Simulation summary

Q: What does r2SCAN+SOC give for tetragonal In4RbI5(100) surface (I4/m) (10.9 Å slab)?
A: The surface energy per unit area is 0.08 J/m^2.

As measured, undoped SiO2 (quartz, P3121) has a band gap of 9.0 eV (approximate).
Task: estimate the HISS result for Sn substituting for Si in α-quartz SiO2 (P3221) (1 in 9).
Answer: calculated largest energy gap near the Fermi level 7.232 eV and calculated energy gap between occupied and unoccupied states 7.232 eV

Task: estimate the OFR2 result for rhombohedral Fe3Cr5Mn3Si5 (R3m) (remark: doubtful: the run may have ended in a false, metastable or unconverged electronic or spin state).
Answer: DOS within ~0.4 eV of EF 0.872 states/eV per atom, spin polarization near the Fermi level -19.72 % and max. atomic spin moment ms 1.752 μ_B

Q: What does rVV10 give for an atomically thin sheet of trigonal PdLi2Br6 (P-31m) (2 monolayers)?
A: The IP is 7.11 eV.

Task: estimate the r2SCAN+SOC result for tetragonal Al3PtRu2(101) surface (P4/mmm) (11.4 Å slab) (remark: doubtful).
Answer: DOS within ~0.2 eV of EF 0.463 states/eV per atom

Q: What does DFT-LDA give for tetragonal PdV2(100) surface (P4/nmm) (4.4 Å slab) (remark: doubtful: it includes the strain energy of another functional's geometry)?
A: The surface energy per unit area is 2.76 J/m^2.

Task: estimate the r2SCAN+rVV10 result for Zr_In in chalcopyrite silver indium sulfide (I-42d) (1-in-8 replacement) (remark: doubtful: the moment doesn't fit the electron count, so bands are partly filled on this k-mesh).
Answer: total magnetization of the cell 0.778 μ_B and max. atomic spin moment ms 0.344 μ_B

Q: What does r2SCAN+SOC give for orthorhombic Y3GeC(100) surface (Cmcm) (5.5 Å slab)?
A: The DOS within ~0.4 eV of EF is 0.636 states/eV per atom.

Task: estimate the MS-PBEl result for orthorhombic Ag2CaSiSe4(100) surface (I222) (3.5 Å slab).
Answer: calculated direct gap Eg,dir 2.313 eV

Q: What does MACE-MPA-0 (machine-learned potential) give for trigonal InZnMoF6 (P312)?
A: The Hill shear modulus is 12.54 GPa, the modulus of elasticity (Hill average) is 33.22 GPa, the second-order elastic constant C11 is 67.48 GPa, the second-order elastic constant C12 is 34.10 GPa, the second-order elastic constant C13 is 18.64 GPa and the second-order elastic constant C33 is 33.49 GPa.

Task: estimate the r2SCAN+D3(BJ)-ATM result for neutral Hf_V in monoclinic ordered Hf0.5Ti0.5V4Si3 (C2) (32-atom supercell).
Answer: DOS within ~0.4 eV of EF 0.713 states/eV per atom

Q: What does HSEsol+SOC give for monoclinic VAgF6 (C2/m)?
A: The calculated energy band gap is 2.07 eV.

Q: What does DFT (PBEsol) give for hexagonal ordered RhZn2Ge0.5Si0.5(11-20) surface (P-6m2) (10.2 Å slab) (remark: doubtful: the cells may differ in a second way, such as a distortion that only some of them made, so their differences needn't come from the stated change)?
A: The DOS within ~0.2 eV of EF is 0.350 states/eV per atom.

Q: What does PBEsol+SOC give for orthorhombic copper germanate (Pmma) (remark: not the ground state)?
A: The calculated energy gap between occupied and unoccupied states is 0.000 eV.

Q: What does r2SCAN meta-GGA give for Al_Zn in tetragonal ZnCa2Si2O7 (P-42_1m) (1-in-4 replacement)?
A: The energy of substitution is -1.32 eV.

Task: estimate the rVV10 result for monoclinic SnW2S5Te (Cm) (remark: without LO-TO splitting).
Answer: highest Γ-point phonon frequency 383 1/cm

Q: What does SCAN+rVV10 give for a neutral P vacancy (site 4 of 4) in InGa6P7 (Imm2) (28-atom cell, from the pure elements) (remark: doubtful: it includes the strain energy of another functional's geometry)?
A: The formation energy E_f is 2.94 eV.

Task: estimate the r2SCAN+rVV10 result for rhombohedral Zr2HfS6 (R-3).
Answer: calculated direct gap Eg,dir 1.777 eV

Task: estimate the HSE06 hybrid DFT result for tetragonal Sr4Ba3 (I4/mmm).
Answer: calculated energy band gap 0.00 eV

Task: estimate the HSE06 hybrid DFT result for Te_S (4-fold site) in cubic V4MgS8 (F-43m) (1-in-32 replacement).
Answer: energy of substitution 0.78 eV

Q: What does HISS give for cubic AlRh2Mn(110) surface (Fm-3m) (6.3 Å slab)?
A: The work function φ is 4.62 eV.

Measurements on CdS (F-43m) find a volume of 24.81 Å³/atom (diffraction).
Q: What does HSE06 hybrid DFT give for tetragonal cadmium sulphide (P4_2/mnm)?
A: The mean atomic volume is 26.9 Å³/atom.

Q: What does HSE06 hybrid DFT give for Zr_Ti in tetragonal AlPtCoTi (I-4m2) (1-in-8 replacement)?
A: The energy of substitution is 0.37 eV.

Task: estimate the DFT (PBEsol) result for Ag_Sr (site 2 of 2) in α-strontium metasilicate (1-in-6 replacement).
Answer: total magnetization of the cell 1 μ_B and max. atomic spin moment ms 0.451 μ_B

Task: estimate the DFT-LDA result for Pt substituting for Au (site 3 of 3) in Sc3NiAu2 (P-3m1) (8.33% Pt).
Answer: DOS within ~0.4 eV of EF 0.784 states/eV per atom

Task: estimate the PET-OMAD-S (machine-learned potential) result for Cd2ZnTe3 (Cc).
Answer: mean atomic volume 32.0 Å³/atom

Q: What does HSE06 hybrid DFT give for orthorhombic NiRh4(001) surface (Immm) (13.2 Å slab)?
A: The work function φ is 4.82 eV.

Task: estimate the DFT (PBEsol) result for AlB2-type uranium disilicide.
Answer: magnetization M 0.51 μB per atom

Task: estimate the r2SCAN+rVV10 result for neutral Sn_Br (2-fold site) in hexagonal tin(II) bromide (P6_3/m) (36-atom supercell).
Answer: total magnetization of the cell 1 μ_B and max. atomic spin moment ms 0.225 μ_B

Q: What does HSE06 hybrid DFT give for the (100) surface of AlB2PAs2 (Imm2) (3.5 Å film)?
A: The calculated energy band gap is 2.25 eV.

Task: estimate the r2SCAN+rVV10 result for Fe_Sn in stannite-type silver zinc tin sulfide (1-in-4 replacement).
Answer: calculated largest energy gap near the Fermi level 0.463 eV and calculated energy gap between occupied and unoccupied states 0.000 eV

Q: What does r2SCAN meta-GGA give for Sn_Ge (next to 4 Ge and 4 Hf) in tetragonal AgHfGe2 (P4/nmm) (1-in-16 replacement)?
A: The energy of substitution is 0.34 eV.